First-principles data

In the lab, MgTe (P63mc) shows a volume of 32.42 Å³/atom (diffraction). wurtzite MgTe was studied in PBE, where its average volume per atom equals 34 A^3/atom.

In the lab, unstrained SnPS3 (P21/c) shows a volume of 22.66 Å³/atom (diffraction). Within PET-OMat-S (machine-learned potential), SnPS3 [No. 14] (+1.5% biaxial strain parallel to (001)) is found to have an average volume per atom of 25 A^3/atom.

ordered Ca3AsCl1.5Br1.5 [No. 47] was studied in PBEsol, where its average volume per atom equals 28 A^3/atom.

Within PET-OMAD-S (machine-learned potential), TaW2 [Fmmm] (-0.75% uniaxial strain along [010]) is found to have an average volume per atom of 16 A^3/atom.

NiZnInAs [No. 156] was studied in SevenNet-0 (machine-learned potential), where its average volume per atom equals 18 A^3/atom.

CoV2Se4 [No. 12] (uniaxial [100] strain of +1%) was studied in r2SCAN, where its average volume per atom equals 17 A^3/atom.

PbGe2Se3 [No. 164] (+0.8% biaxial strain parallel to (0001)) was studied in LDA, where its average volume per atom equals 23 A^3/atom.

Within PET-OMat-S (machine-learned potential), Ni2CuAg [No. 38] is found to have an average volume per atom of 13 A^3/atom.

Within PET-MAD-S 1.6 (machine-learned potential), Sc6InN7 [No. 166] is found to have an average volume per atom of 11 A^3/atom.

Ti3SnO8 [Immm] was studied in PBEsol, where its average volume per atom equals 11 A^3/atom.

AuZnAl [No. 216] was studied in PBE, where its average volume per atom equals 19 A^3/atom.

CuScNF [No. 156] was studied in BLYP, where its average volume per atom equals 16 A^3/atom.

Within PBE+D3(BJ), MoWS4 [P-6m2] (-0.5% biaxial strain in the (0001) plane) is found to have an average volume per atom of 17 A^3/atom.

PbGeCSe [No. 156] was studied in LDA, where its average volume per atom equals 19 A^3/atom.

Within r2SCAN, LaPd2As2 [I4/mmm] is found to have an average volume per atom of 20 A^3/atom.

In the lab, GaN (P63mc) shows a volume of 11.52 Å³/atom (diffraction). Within SCAN, wurtzite GaN is found to have an average volume per atom of 12 A^3/atom.

Within LDA, PdNiSi2 [No. 31] (uniaxial [001] strain of +2%) is found to have an average volume per atom of 13 A^3/atom.

Within PET-OMAD-S+D3(BJ) (machine-learned potential), La3ScO6 [No. 146] (-0.8% biaxial strain parallel to (0001)) is found to have an average volume per atom of 17 A^3/atom.

YCd4SbO4 [No. 123] was studied in PBEsol, where its average volume per atom equals 17 A^3/atom.

Li6BiAs [No. 123] was studied in r2SCAN, where its average volume per atom equals 17 A^3/atom.

Within PBE, AlNbO4 [No. 115] is found to have an average volume per atom of 10 A^3/atom.

Within MACE-MPA-0 (machine-learned potential), Ge2Sb2S5 [No. 8] (-2% biaxial strain parallel to (001)) is found to have an average volume per atom of 25 A^3/atom.

GaAlNP [No. 156] was studied in PBEsol, where its average volume per atom equals 16 A^3/atom.

CoSb2 [Pnnm] was studied in PBEsol, where its average volume per atom equals 20 A^3/atom.